Calculated properties

beta-silicon nitride in P6_3/m, Vac_N⁰ (site 1 of 2), simulation box of 42 atoms / AM05 / theoretical max. energy gap near EF: 2.406 eV / theoretical E_gap (HOMO-LUMO): 0.000 eV [expt.: undoped Si3N4 (amorphous): band gap 5.0 eV (approximate value)]
SnPd in Pnma, (0 1 0) face, t_film = 6.0 Å / LDA / theoretical band gap: 0.00 eV [expt.: bulk SnPd (B31, Pnma): band gap 0 eV (a metal, no gap)]
CuPt-ordered InSb0.5As0.5 in R3m / HSE06+D3(BJ) / theoretical band gap: 0.00 eV [expt.: InSb0.5As0.5 (alloy, zinc blende, F-43m): band gap 0.11 eV (film, 5 K, magneto-infrared transmission)]
ZnSiPAs in R3m, (11-20) face, t_film = 7.8 Å / GGA-PBEsol / electron affinity χ: 4.85 eV
BiSb3Se6 in Cm / r2SCAN+D3(BJ) / lattice constant a: 19.52 Å / b lattice parameter: 4.051 Å / cell length c: 7.035 Å / mass per unit volume: 6.302 g/cm^3 / average distance from each atom to its closest neighbor: 2.801 Å / lattice parameter β (conventional cell): 96.92 °
MgTaNbO6 in P-421m, neutral Mg vacancy, 36-atom cell, from the pure elements / GGA-PBEsol / E_f: 8.98 eV
rhombohedral Sb2Se3 in R-3m, sheet, 2 layers / HSE06 (remark: doubtful: the step to a band edge, which was taken from another method's bands, may not hold here) / theoretical minimum direct band gap: 0.580 eV [expt.: bulk Sb2Se3 (phase not stated): smallest direct gap 1.17 eV (polycrystal, stoichiometric)]
PdCoSi2 in P2_1, (0 0 1) face, t_film = 13.8 Å / r²SCAN / density of states at the Fermi level: 0.371 states/eV per atom
Zn2SO in P4/mmm, (1 1 0) face, t_film = 4.7 Å / GGA-PBEsol / theoretical band gap: 1.35 eV [expt.: ZnO0.5S0.5 (alloy): band gap 2.6 eV (films by pulsed laser deposition and ALD)]
In2GeSiO7 in Cm, neutral O vacancy (site 4 of 5), 33-atom cell, from the pure elements / GGA-PBEsol / E_f: 3.60 eV
Cu3AgO2 in R-3m, Hg_Ag, substitution level 1/4 / GGA-PBE / average distance from the impurity site to the 2 nearest atoms: 2.689 Å / relative change in mean atomic volume: 3.212 %
Na2HPO4 in P21, Cl substituting for O (site 4 of 4), 1 in 16 / MS2 / M_tot per cell: 1 μB / max. atomic spin moment ms: 0.262 μB
ordered In0.5Ga0.5ScO3 in R3 / optB88-vdW (remark: doubtful: it includes the strain energy of another functional's geometry) / ΔHf: -2.86 eV per atom
Fe4Cr in C2/m / PET-OMat-S (machine-learned potential) / volume per atom: 11.4 Å3/atom
θ-alumina in C2/m, (0 0 1) face, t_film = 16.5 Å / GGA-PBE / electron affinity χ: 3.74 eV [expt.: Al2O3 (phase not stated): electron affinity 1 eV]
ZnMg2SiO5 in Cmme / rigid-ion Morse (force field) / polycrystalline shear modulus in the Voigt-Reuss-Hill approximation: 72.61 GPa / Hill-averaged Young's modulus: 187.5 GPa / frequency of the highest optical mode at Γ in the computed cell: 972.8 1/cm / Poisson's ratio (Voigt–Reuss–Hill average): 0.291 / polycrystalline longitudinal sound velocity: 7.984 km/s / S-wave velocity of the polycrystalline material: 4.334 km/s